NpLi3S4 in Fmmm by SevenNet-l3i5 (machine-learned potential) (remark: without LO-TO splitting) -> highest optical phonon frequency at Γ 330 cm^-1
Nb7Mn in I4/mmm by HSE06 (remark: without LO-TO splitting) -> highest optical phonon frequency at Γ 251 cm^-1
AgNaC2 in P42/mmc by LDA (remark: without LO-TO splitting) -> highest optical phonon frequency at Γ 2052 cm^-1 [measured: AgNaC2 (P4/mmm): highest zone-centre phonon 1965 cm⁻¹ (powder, Raman)]
Pt3ReSc2Si4 in P-4m2 by MACE-MPA-0 (machine-learned potential) (remark: without LO-TO splitting) -> highest optical phonon frequency at Γ 417 cm^-1
Ga3Zn3Cd2 in R32 by r²SCAN (remark: without LO-TO splitting) -> highest optical phonon frequency at Γ 196 cm^-1
Al2PdF5 in P4/mmm by SevenNet-l3i5 (machine-learned potential) (remark: without LO-TO splitting) -> highest optical phonon frequency at Γ 490 cm^-1
NbTa2Ge3C6 in P3m1 by PBEsol (remark: without LO-TO splitting) -> highest optical phonon frequency at Γ 687 cm^-1
CdK2H4 in I4/mmm by PBEsol (remark: without LO-TO splitting) -> highest optical phonon frequency at Γ 1121 cm^-1
Nb10W in C2/m by PBEsol (remark: without LO-TO splitting) -> highest optical phonon frequency at Γ 221 cm^-1
IrTiLiSi in F-43m by MACE-MPA-0 (machine-learned potential) (remark: without LO-TO splitting) -> highest optical phonon frequency at Γ 471 cm^-1
MgSe2 in Pa-3, on the lattice of MgTe2 by PBEsol (remark: without LO-TO splitting) -> highest optical phonon frequency at Γ 242 cm^-1
Sn2LaKO6 in P4/mmm by vdW-DF-cx (remark: without LO-TO splitting) -> highest optical phonon frequency at Γ 726 cm^-1